Calculated properties

DFT (r2SCAN) gives Fe2NiPt (space group Pmmm, orthorhombic) a net spin moment of 1.77 Bohr magnetons per atom.

DFT (LDA) predicts that Ni3Pt (space group Fm-3m, cubic) has a net spin moment of 0.00 Bohr magnetons per atom. In experiments on Ni0.75Pt0.25 (alloy), the saturation moment per atom is 0.44 μB.

DFT (PBE) predicts that bcc iron (space group Im-3m, cubic) has a net spin moment of 2.20 Bohr magnetons per atom. Measurements on it find a saturation moment per atom of 2.2 μB (bcc).

DFT (r2SCAN) gives AsCoO5Pb (space group C2/m, monoclinic) a net spin moment of 0.00 Bohr magnetons per atom.

DFT (PBEsol) predicts that a two-dimensional (2D) nanosheet of ReS5SeW2 has a net spin moment of 0.04 Bohr magnetons per atom.

PW91 gives D022 Pd3V a net spin moment of 0.12 Bohr magnetons per atom.

PBE+U predicts that Fe2O4S (space group P21/c, monoclinic) has a net spin moment of 0.00 Bohr magnetons per atom.

LAK predicts that ilmenite-type manganese metagermanate (at 10 GPa) has a net spin moment of 0.00 Bohr magnetons per atom.